First-principles data

| Formula | Symmetry | System | Functional | Result | lab value |
|---|---|---|---|---|---|
| monoclinic FeCr$_2$Se$_4$ | C2/m | ε$_{biax}$ = -3% in the (010) plane | DFT (LDA) | volume per atom 14.5 Å^3/atom | - |
| monoclinic ordered W$_{0.8}$Mo$_{0.2}$C | Cm | at 5 GPa | DFT-PBEsol | volume per atom 10.2 Å^3/atom | - |
| Be3CaO4 | I-42m | - | DFT-PBE | enthalpy of formation -2.50 eV atom⁻¹ | - |
| pyrite-type PdSe$_2$ | - | - | DFT-PBE | volume per atom 20.5 Å^3/atom | PdSe2 (Pbca): volume = 21.20 Å³/atom (diffraction) |